Computed values

r²SCAN+rVV10 run on In2BaTe4 (I-4, tetragonal) finished: hole effective mass in the heaviest direction = 1.22 m0, VB1–VB2 splitting at the VBM = 0.44 eV, smallest splitting between the lowest and next conduction bands near the conduction band minimum = 1.29 eV, smallest separation ΔE_min to the next band for near-edge hole states = 0.34 eV
r²SCAN+rVV10 run on HgLiKS2 (P3m1, trigonal) finished: E_f = -1.0 eV/atom
r²SCAN+rVV10 run on Pd2Hg (I4/mmm) finished: D_calc = 13.98 g/cm^3, E_coh per atom = 3.40 eV/atom, electronic density of states at the Fermi level N(EF) = 0.30 per eV per atom
r²SCAN+rVV10 with independent particles and HSE06's gap, where absorption reaches 1 per μm run on GeTe (Cmc21, orthorhombic) (remark: by direct transitions alone, 0.44 eV above the indirect gap) finished: photon energy at which the absorption coefficient reaches 1 μm⁻¹ = 1.30 eV
r²SCAN run on ScF3 (P6/mmm, hexagonal) finished: volume = 18 A^3/atom [expt.: volume = 17.69 Å³/atom (305 K, diffraction)]
r²SCAN+rVV10 run on Cu3KSe2 (P-3m1, trigonal) finished: total magnetic moment per atom = 0.0 μB per atom
r²SCAN run on Li2SrMgSb2 (P3m1) finished: volume = 25 A^3/atom
r²SCAN+rVV10 run on ZrPdS2 (P3m1, trigonal) finished: total magnetic moment per atom = 0.0 μB per atom
at 0 K, PBE run on GaZnBa2H9 (R3, rhombohedral) finished: largest component of the clamped Pockels tensor = 2.81 pm/V, maximum n³r (clamped) = 28.4 pm/V, max. n³r^S/ε (ε parallel to the field) = 1.82 pm/V
r²SCAN run on GaCdLiF6 (P-31c, trigonal) finished: E_f = -2.8 eV/atom
optB86b-vdW, at 0 K, by one route run on Ge2BrCl3 (Pc, monoclinic) finished: spontaneous polarization Ps = 21.8 μC/cm²
HSE run on Al2O3 (P-3m1, trigonal) finished: calculated minimum vertical gap between the valence and conduction bands = 6.53 eV [expt.: Al2O3 (α, R-3c): band gap = 8.7 eV (single crystal)]
DD-RSH-CAM with spin-orbit coupling run on ZnSe2C2N2 (P212121, orthorhombic) finished: calculated bandgap difference (lowest direct − fundamental, DD-RSH-CAM) = 0.00 eV
r²SCAN run on berlinite (AlPO4) (P3121, trigonal) finished: D_calc = 2.62 g/cm^3, E_compound − E_competing phases = -81 meV/atom, E_coh per atom = 5.90 eV/atom [expt.: density = 2.618 g/cm³ (berlinite, hexagonal, X-ray)]
r²SCAN+rVV10 run on YIO4 (Cmcm, orthorhombic) finished: E_f = -1.9 eV/atom
r²SCAN+rVV10 run on TiBaS3 (P63mc, hexagonal) finished: m*_DOS,e = 0.64 m0, minimum directional electron effective mass = 0.59 m0, electron effective mass in the heaviest direction = 0.96 m0, energy of the next band above the CBM at the same k-point, relative to the CBM = 1.21 eV, density of states effective mass of holes mdh = 0.74 m0, effective hole mass mh* along the direction of smallest mass = 0.60 m0
r²SCAN+rVV10 run on PdK2Cl4 (P4/mmm, tetragonal) finished: conduction-band effective mass = 1.06 m0
r²SCAN+rVV10 run on Pb2HgI6 (P-1) finished: total magnetic moment per atom = 0.0 μB per atom
r²SCAN run on GaLu3O6 (Cmc21, orthorhombic) finished: m*_DOS,e = 0.41 m0, minimum directional electron effective mass = 0.39 m0, electron effective mass in the heaviest direction = 0.44 m0, energy of the next band above the CBM at the same k-point, relative to the CBM = 1.38 eV, density of states effective mass of holes mdh = 6.43 m0, effective hole mass mh* along the direction of smallest mass = 0.98 m0
HSE run on PON (Pna21, orthorhombic) finished: total magnetic moment per atom = 0.0 μB per atom
Boltzmann equation in PET-MAD, on a structure that the potential relaxed and DFT didn't run on CuGa2AsS2 (I-4m2), temperature: 300 finished: wave-like tunneling fraction of κL at 300 K from the Boltzmann transport equation with a machine learning potential = 2 %, relative contribution of four-phonon processes to the scattering of heat-carrying modes at 300 K, from the Boltzmann transport equation with a machine-learned potential = 16 %, phonon mean free path at 50% cumulative lattice thermal conductivity at 300 K (BTE, machine-learning potential) = 127.0 nm
HSE run on TlLiO2 (R-3m, rhombohedral) finished: calculated minimum vertical gap between the valence and conduction bands = 2.18 eV
r²SCAN run on LuCsF4 (Cmcm, orthorhombic) finished: volume = 21 A^3/atom
phonons alone in PBEsol, at 300 K, with spin-orbit coupling run on AlPtLi2 (F-43m, cubic) finished: phonon-limited electrical resistivity at 300 K including spin-orbit coupling = 7.57 μΩ·cm, conduction-electron mean free path at 300 K with spin-orbit effects included = 12.6 nm
r²SCAN+rVV10 run on Sn6ZrF16 (C2/c, monoclinic) (remark: without LO-TO splitting) finished: top zone-centre optical mode = 585 1/cm
r²SCAN+rVV10 run on KB2F7 (P1, triclinic) finished: E_f = -3.2 eV/atom
r²SCAN with independent particles and HSE06's gap run on Na2GeS3 (Pnma, orthorhombic), gap: HSE06, wavelength: 589, thickness: 500 finished: variation of the optical absorption onset with polarisation = 0.94 eV, α(589 nm) = 0.06 per μm, maximum theoretical power conversion efficiency (PCE) of a solar absorber layer 500 nm thick = 13.3 %, ion-clamped dielectric constant within the independent-particle approximation (IPA) = 4.24
r²SCAN+rVV10 run on As4Se5I2 (R-3m, rhombohedral) finished: calculated energy gap = 0.6 eV
the Bethe-Salpeter equation (on r²SCAN's bands) run on NaLiCO3 (P-62m) finished: lowest singlet exciton binding energy from the Bethe–Salpeter equation = 3.100 eV, offset of the lowest optically bright exciton above S1 = 2555 meV, singlet–triplet energy gap ΔEST = 301.8 meV
r²SCAN+rVV10 run on MgCs4Ge3Cl12 (R3m, rhombohedral) finished: ε(0) = 27
HSE run on BiCsO2 (C2/c, monoclinic) finished: calculated minimum vertical gap between the valence and conduction bands = 3.40 eV
GGA-PBEsol run on CaPdBN (P4/nmm) finished: ρ_max/ρ_min over crystal directions = 3.37, electron-phonon resistivity at 300 K along the direction of highest conductivity = 44.38 μΩ·cm, ρ(300 K) for 8 nm × 8 nm wire = 74.4 μΩ·cm, electron mean free time in the Drude model at 300 K = 15.2 fs, PBEsol plasma energy = 2.36 eV, Ziman resistivity ρe-ph at T = 77 K = 3.97 μΩ·cm